First-principles data

Task: estimate the CHGNet 0.3.0 (machine-learned potential) result for hexagonal La2O2S (-3% [1-100] uniaxial strain).
Answer: V/N 19.8 A^3/atom
Experiment gives unstrained La2O2S (P-3m1) a volume of 19.70 Å³/atom (diffraction).

Q: What does LDA give for chalcopyrite AgGaS2 in I-42d, No. 122?
A: The θD^el is 251.3 K.
In the lab, it shows a Debye temperature of 255 K (T -> 0 K).

Task: estimate the LDA (VWN) result for beta-NiAl.
Answer: density of states within about 0.2 eV of the Fermi energy 0.409 states/eV per atom and average band velocity magnitude at EF 7.439 10⁵ m/s

Task: estimate the r2SCAN result for Ca2Ag2ZrSe4S in Cm.
Answer: electron band mass 0.48 m₀

Q: What does MVS give for Cs2Tl3I2Br3 in C2/m, No. 12?
A: The hole effective mass (harmonic mean over directions) is 1.048 m₀.

Task: estimate the PBEsol result for AlMo5 in Cmmm.
Answer: density of states within about 0.2 eV of the Fermi energy 0.800 states/eV per atom, GH 95.24 GPa, Hill-averaged Young's modulus 252.2 GPa, Poisson's ratio (Voigt–Reuss–Hill average) 0.324, polycrystalline longitudinal elastic wave velocity vl 6.292 km s⁻¹ and transverse elastic wave velocity in the polycrystal 3.209 km s⁻¹

Task: estimate the PBEsol+SOC result for Np3Te4 in I-43d.
Answer: magnetic moment 1.69 μB per atom

Task: estimate the PBEsol result for La4GePTe2 in Imma, No. 74 (ordering with Imma symmetry, 62% of pairs unlike).
Answer: bulk modulus K 65 GPa